- IrNiAs [P4/nmm], neutral Ir-on-As antisite, 24-atom cell, from the pure elements: MACE-MPA-0 (machine-learned potential) ΔE_f 1.68 eV
- ZnPd, (101) film, thickness ≈ 9 Å, Au substituted for the outermost Zn: DFT (LDA) D(E) averaged from about 0.2 eV below to about 0.2 eV above E_F 0.284 states/eV per atom
- 2H-BaMnO3 [P63/mmc], (11-20) surface, 5.8 Å film: DFT-PBE (remark: not the ground state) surface energy 0.70 J/m2
- tetragonal HfH2, (100) surface, 8.7-Å-thick slab: optB88-vdW work function φ 3.26 eV
- millerite (NiS) [R3m]: DFT (r2SCAN) D(E) averaged from about 0.2 eV below to about 0.2 eV above E_F 0.428 states/eV per atom
- PdTeSe [#156], (11-20) surface, 3.9-Å-thick slab: DFT-PBE avg. NN distance r_NN 2.537 Å, film thickness (nucleus to nucleus) 2.707 Å, shortest interatomic contact 2.529 Å
- ordered Rb0.5Na0.5F [#166], neutral interstitial sodium, 28-atom simulation cell, with respect to the elemental phases: SevenNet-0 (machine-learned potential) ΔE_f -0.53 eV
- VSr2O4, (001) film, thickness ≈ 13 Å, Ba substituted for the outermost Sr: DFT-PBEsol magnetization M 0.11 Bohr magnetons per atom
- CoSbO4 [#74], (110) surface, 6.3-Å-thick slab: PBE+rVV10L electron affinity χ 5.18 eV
- ordered Hf0.5Ti0.5Si2 [#38], neutral silicon-on-titanium antisite defect, 30 atoms/cell: DFT-PBEsol D(E) averaged from about 0.4 eV below to about 0.4 eV above E_F 0.270 states/eV per atom
- K4AgAuSb2 [C2/m]: mBJ effective mass of electrons 0.45 mₑ
- rock-salt MgO, (001) surface, 17.0-Å-thick slab: WC (remark: doubtful: it includes the strain energy of another functional's geometry) surface energy 1.03 J/m2 [experiment: surface energy = 1.15 J/m² (single crystal, (001) face, 298 K, in air, cleavage)]
- GeSi2N4 [#11], (010) surface, 7.4-Å-thick slab: DFT-PBEsol ionization energy 5.89 eV
- SnSSe [P-3m1], neutral Se-on-S antisite, 24-atom cell, from the pure elements: r2SCAN+D3(BJ) ΔE_f 0.20 eV
- NiCoFe2 [#123], (110) surface, 5.1-Å-thick slab: DFT-PBE work function φ 4.40 eV
- Al2GaInO6 [#1], neutral interstitial fluorine atom, 30 atoms/cell: DFT (r2SCAN) total spin magnetic moment of the cell 1 Bohr magnetons, largest on-site spin moment 0.516 Bohr magnetons
- LiNbO3-type TaLiO3, magnesium-for-lithium substitution, 1 of 8 replaced: PET-OMat-S+D3(BJ) (machine-learned potential) ΔE_sub -0.66 eV
- HgCdSeTe [#25]: DFT (r2SCAN) calculated ε(lowest unoccupied) − ε(highest occupied) 0.086 eV
- wurtzite CdTe [#186], (10-10) surface, 4.0-Å-thick slab: DFT (r2SCAN) surface energy 0.22 J/m2
- Sb2Se3, sheet: DFT (r2SCAN) electron affinity χ 4.75 eV
- In2Sc2YN5 [#12]: SevenNet-l3i5+D3(BJ) (machine-learned potential) (remark: without LO-TO splitting) highest Γ-point phonon frequency 553 1/cm
- Si4CGe3 [Pm], B substituting for C (site 2 of 2), 1 in 4: DFT-PBEsol (remark: doubtful: it includes the strain energy of another functional's geometry) ΔE_sub -0.88 eV
- V3TaNb2C6 [P-6]: DFT (LDA) (remark: doubtful: it includes the strain energy of another functional's geometry) ΔE_f 0.01 eV per atom
- Bi2Sb2SeSTe4, sheet: DFT (LDA) electron affinity χ 4.79 eV
- AuCu3-type Ga3Lu, (111) surface, 12.2-Å-thick slab: WC D(E) averaged from about 0.2 eV below to about 0.2 eV above E_F 0.406 states/eV per atom
- FeSi-type MnSi, (001) surface, 4.5-Å-thick slab: DFT-PBE surface energy 2.00 J/m2
- Co2Pd [Immm]: DFT-PBEsol magnetization M 1.25 Bohr magnetons per atom
- Na3BS3 [C2/c]: r2SCAN+D3(BJ) atomic volume 19.7 Å^3/atom [experiment: volume = 20.90 Å³/atom (diffraction)]
- Li4AgNa3S4 [#215]: DFT-PBE bulk elastic modulus 38 GPa
- Te4Se5 [#1]: DFT (r2SCAN) (remark: doubtful: it includes the strain energy of another functional's geometry) mixing enthalpy (reference states: Te and Se, both in space group P3121) -15.58 meV per atom
- Ge2SiC [#156], (11-20) surface, 7.2-Å-thick slab: RPBE ionization energy 4.64 eV
- In2Al2P3Bi [Pm], Ge substituting for Bi, 1 in 4: TPSS (remark: doubtful) total spin magnetic moment of the cell 0.259 Bohr magnetons, largest on-site spin moment 0.030 Bohr magnetons